Computed values

Formula  Symmetry  System  observed  Functional  Average volume per atom [Å³/atom]
VTaCSi  R3m, No. 160  10 GPa  -  DFT-r2SCAN  12.2
BaCdSb₂  I4/mmm, No. 139  ε_biax = -3% in the (001) plane  -  PET-OMAD-S (machine-learned potential)  29.7
gamma-VH₂  Fm3̄m, No. 225  -  volume = 6.49 Å³/atom (diffraction)  DFT-PBEsol  6.0
VP₂O₇  P2₁/c, No. 14  -  VP2O7 (P21): volume = 12.38 Å³/atom (diffraction)  DFT-PBEsol  13.1
ordered Ge₁.₅Si₁.₅N₄  P6̄, No. 174  ε_biax = +2% in the (0001) plane  -  PET-OMAD-S (machine-learned potential)  11.7
CuInIr₄O₈  F4̄3m, No. 216  -  -  DFT-PBE  12.5
ordered Si₀.₅Ge₀.₅  P3m1, No. 156  4 GPa  -  GFN1-xTB (tight binding)  22.1
SrCu₂O₂  I4₁/amd, No. 141  ε_biax = -2% in the (110) plane  -  DFT-r2SCAN  14.5
tetragonal BaTiO₃  P4mm, No. 99  -  volume = 12.86 Å³/atom (diffraction)  PET-OMAD-S (machine-learned potential)  12.7
NiSn₃P₄  I4̄2m, No. 121  -  -  DFT-PBEsol  22.6
TiO₂  P3₁21, No. 152  uniaxial strain ∥ [112̄0]: +1%  unstrained TiO2 (P42/mnm): volume = 10.41 Å³/atom (diffraction)  rigid-ion Morse (force field)  19.2
HfZr2NbO8  P-4m2  -2% biaxial strain in the (110) plane  -  DFT-PBEsol  10.5
TiNbCN  Cm, No. 8  ε_biax = -1.5% in the (001) plane  -  DFT-PBEsol  10.0
YInAl₂O₆  P3̄m1, No. 164  -  -  DFT-PBEsol  11.3
Li₂TaNbO₆  R3̄, No. 148  ε_biax = -1.5% in the (0001) plane  -  MACE-MPA-0 (machine-learned potential)  10.8
AlB₂N₃  Amm2, No. 38  1 GPa  -  rev-vdW-DF2  9.9